DFT results

- RbSr₂AsI₂ (No. 187): PET-MAD-S 1.6 (machine-learned potential) elastic stiffness coefficient c44 13.58 GPa, ν_VRH 0.309, longitudinal wave velocity of the polycrystalline aggregate 2.925 km/s, S-wave velocity of the polycrystalline material 1.536 km/s, θ_D from the mean sound velocity 150.3 K
- ScZn2 (I4/mmm): PET-OMAD-S (machine-learned potential) elastic stiffness coefficient c44 61.30 GPa, ν_VRH 0.268, longitudinal wave velocity of the polycrystalline aggregate 4.810 km/s, S-wave velocity of the polycrystalline material 2.709 km/s, θ_D from the mean sound velocity 352.7 K
- CuAu-ordered InGaSb2 (P-4m2): PET-MAD-S 1.6 (machine-learned potential) elastic stiffness coefficient c44 31.63 GPa, ν_VRH 0.271, Vickers hardness (empirical model) 3.608 GPa, longitudinal wave velocity of the polycrystalline aggregate 3.698 km/s, S-wave velocity of the polycrystalline material 2.072 km/s, θ_D from the mean sound velocity 216.4 K
- Al₂NP (No. 115), on the lattice of Ga2NP: PBEsol elastic stiffness coefficient c44 83.70 GPa, ν_VRH 0.260, longitudinal wave velocity of the polycrystalline aggregate 8.336 km/s, S-wave velocity of the polycrystalline material 4.748 km/s, θ_D from the mean sound velocity 631.9 K
- Pb₅OS₄ (No. 139): MACE-MPA-0 (machine-learned potential) elastic stiffness coefficient c44 11.91 GPa
- Sn (No. 194): LDA elastic stiffness coefficient c44 23.73 GPa, ν_VRH 0.248, Vickers hardness (empirical model) 4.202 GPa, longitudinal wave velocity of the polycrystalline aggregate 3.725 km/s, S-wave velocity of the polycrystalline material 2.156 km/s, θ_D from the mean sound velocity 222.3 K; vs expt.: Sn (I41/amd): longitudinal speed of sound 3.32 km/s (298 K), transverse speed of sound 1.67 km/s (293 K, isotropic solid); Sn (bct, I41/amd): Vickers hardness 5 kgf/mm² (annealed); Sn (tetragonal, I41/amd): Poisson's ratio 0.33 (298 K); Sn (white): Debye temperature 200 K (low temperature limit)
- Mg2ZrGeO6 (R3): MACE-MPA-0 (machine-learned potential) elastic stiffness coefficient c44 79.03 GPa, ν_VRH 0.271, longitudinal wave velocity of the polycrystalline aggregate 7.344 km/s, S-wave velocity of the polycrystalline material 4.116 km/s, θ_D from the mean sound velocity 614.8 K
- Sc₅In₂N₇ (scandium indium nitride) (No. 139): PET-OMat-S (machine-learned potential) elastic stiffness coefficient c44 130.6 GPa, ν_VRH 0.223, longitudinal wave velocity of the polycrystalline aggregate 7.962 km/s, S-wave velocity of the polycrystalline material 4.757 km/s, θ_D from the mean sound velocity 684.9 K
- HfSiC₂ (No. 156): SevenNet-l3i5 (machine-learned potential) elastic stiffness coefficient c44 7.16 GPa, ν_VRH 0.393
- CsCl-type RuAl: PBE elastic stiffness coefficient c44 125.9 GPa, ν_VRH 0.276, longitudinal wave velocity of the polycrystalline aggregate 6.671 km/s, S-wave velocity of the polycrystalline material 3.713 km/s, θ_D from the mean sound velocity 516.4 K; vs expt.: Poisson's ratio 0.28 (polycrystal, experimental column of Table 8)
- SnSi₅ (tin silicide) (No. 156), on the lattice of GeSi5: GFN1-xTB (tight binding) elastic stiffness coefficient c44 25.38 GPa
- Co-Pd-Pt-Cu compound Co₂PdPtCu₄ (No. 99): SevenNet-0 (machine-learned potential) elastic stiffness coefficient c44 59.33 GPa, ν_VRH 0.364, longitudinal wave velocity of the polycrystalline aggregate 4.361 km/s, S-wave velocity of the polycrystalline material 2.019 km/s, θ_D from the mean sound velocity 291.1 K
- Li₂NbTaSe₆ (lithium niobium tantalum selenide) (No. 148): PET-OMAD-S (machine-learned potential) elastic stiffness coefficient c44 41.72 GPa, ν_VRH 0.205, longitudinal wave velocity of the polycrystalline aggregate 3.880 km/s, S-wave velocity of the polycrystalline material 2.365 km/s, θ_D from the mean sound velocity 282.9 K
- rock-salt ZrN: TPSS elastic stiffness coefficient c44 118.5 GPa, ν_VRH 0.250, longitudinal wave velocity of the polycrystalline aggregate 8.022 km/s, S-wave velocity of the polycrystalline material 4.629 km/s, θ_D from the mean sound velocity 666.4 K; vs expt.: C44 138 GPa (295 K, neutron scattering), Poisson's ratio 0.25, Debye temperature 515 K (calorimetric, heat capacity)
- HfSi₅N₈ (No. 82): PET-OMat-S (machine-learned potential) (remark: doubtful: the cell is unstable against strain in DFT) elastic stiffness coefficient c44 133.0 GPa
- Ga₂TeSe (No. 187): PBE+D3(BJ) elastic stiffness coefficient c44 12.29 GPa, ν_VRH 0.233
- Ge₂SSe (No. 166): PBEsol elastic stiffness coefficient c44 72.18 GPa, ν_VRH 0.206, longitudinal wave velocity of the polycrystalline aggregate 5.116 km/s, S-wave velocity of the polycrystalline material 3.112 km/s, θ_D from the mean sound velocity 371.8 K
- In₂GaP₃ (indium gallium phosphide) (No. 156): GFN1-xTB (tight binding) elastic stiffness coefficient c44 26.09 GPa, ν_VRH 0.317, Vickers hardness (empirical model) 4.396 GPa, longitudinal wave velocity of the polycrystalline aggregate 4.992 km/s, S-wave velocity of the polycrystalline material 2.586 km/s, θ_D from the mean sound velocity 295.0 K
- TlGaP₂ (thallium gallium phosphide) (No. 160): MACE-MPA-0 (machine-learned potential) elastic stiffness coefficient c44 20.54 GPa, ν_VRH 0.336, longitudinal wave velocity of the polycrystalline aggregate 4.120 km/s, S-wave velocity of the polycrystalline material 2.048 km/s, θ_D from the mean sound velocity 236.7 K
- Zn₂STe (No. 160): PET-OMat-S (machine-learned potential) elastic stiffness coefficient c44 18.68 GPa, ν_VRH 0.304, longitudinal wave velocity of the polycrystalline aggregate 4.089 km/s, S-wave velocity of the polycrystalline material 2.169 km/s, θ_D from the mean sound velocity 247.5 K
- Y₂In₅N₇ (yttrium indium nitride) (No. 166): PET-MAD-S 1.6 (machine-learned potential) elastic stiffness coefficient c44 83.00 GPa, ν_VRH 0.262, longitudinal wave velocity of the polycrystalline aggregate 6.243 km/s, S-wave velocity of the polycrystalline material 3.543 km/s, θ_D from the mean sound velocity 497.7 K
- wurtzite MgO (P63mc): rigid-ion Morse (force field) elastic stiffness coefficient c44 40.77 GPa, ν_VRH 0.388, longitudinal wave velocity of the polycrystalline aggregate 7.413 km/s, S-wave velocity of the polycrystalline material 3.177 km/s, θ_D from the mean sound velocity 466.2 K; vs expt.: MgO (periclase, Fm-3m): Debye temperature 936 K (298 K, from elastic constants, from room-temperature elastic moduli); MgO (rock salt, Fm-3m): Poisson's ratio 0.18 (293 K), longitudinal speed of sound 9.696 km/s (293 K, Hill average of single-crystal constants, resonance), transverse speed of sound 6.04 km/s (293 K, Hill average of single-crystal constants, resonance)
- CdZnSe₂ (cadmium zinc selenide) (No. 115): Stillinger-Weber (force field) elastic stiffness coefficient c44 30.73 GPa, ν_VRH 0.287, longitudinal wave velocity of the polycrystalline aggregate 4.216 km/s, S-wave velocity of the polycrystalline material 2.304 km/s, θ_D from the mean sound velocity 261.2 K
- Cd₃Zn₃S₅Se (No. 156): PET-OMat-S (machine-learned potential) elastic stiffness coefficient c44 20.21 GPa